Task: estimate the GGA-PBEsol result for AuPtTaMg (No. 99).
Answer: volume 16.4 A^3/atom

Task: estimate the MS0 result for GaAlPd5Mg (No. 107).
Answer: volume 14.5 A^3/atom

Q: What does SevenNet-0 (machine-learned potential) give for Hg7S3Te4 (No. 160)?
A: The volume is 32.6 A^3/atom.

Task: estimate the GFN1-xTB (tight binding) result for Ti6C5S (C2/m) (at 9 GPa).
Answer: volume 10.3 A^3/atom

Task: estimate the r²SCAN result for Sr2ZnPBi (No. 36) (at 8 GPa).
Answer: volume 25.2 A^3/atom

Q: What does PET-OMAD-S (machine-learned potential) give for Cd2SnHg3Te6 (Cm) (at 6 GPa)?
A: The volume is 25.1 A^3/atom.

Q: What does GGA-PBEsol give for Al3Nb2 (No. 63)?
A: The volume is 16.2 A^3/atom.

Q: What does GGA-PBEsol give for Ni7Sb (No. 225)?
A: The volume is 11.4 A^3/atom.

Q: What does r²SCAN give for AgTl2Sb (No. 38) (at 2 GPa)?
A: The volume is 27.6 A^3/atom.

Q: What does HSE06 give for PdFeS2 (No. 187) (remark: doubtful)?
A: The volume is 17.0 A^3/atom.

Q: What does r²SCAN give for Cs2KRhF6 (Fm-3m)?
A: The volume is 18.6 A^3/atom.

Q: What does HSE06 give for Ga2InPAs2 (P3m1) (-3% biaxial strain in the (0001) plane)?
A: The volume is 22.7 A^3/atom.

Q: What does GGA-PBEsol give for TiSi2-type titanium digermanide (-0.5% biaxial strain in the (010) plane)?
A: The volume is 15.4 A^3/atom.
In experiments on unstrained TiGe2 (Fddd), the volume is 15.97 Å³/atom (diffraction).

Q: What does r²SCAN+D3(BJ) give for sulfur(IV) oxide (No. 136)?
A: The volume is 10.2 A^3/atom.
Measurements on SO2 (Aea2) find a volume of 18.45 Å³/atom (143 K, diffraction).

Q: What does GGA-PBEsol give for LiMnC2O6 (R-3)?
A: The volume is 9.1 A^3/atom.

Task: estimate the GGA-PBEsol result for WTi3HfC5 (No. 160).
Answer: volume 10.4 A^3/atom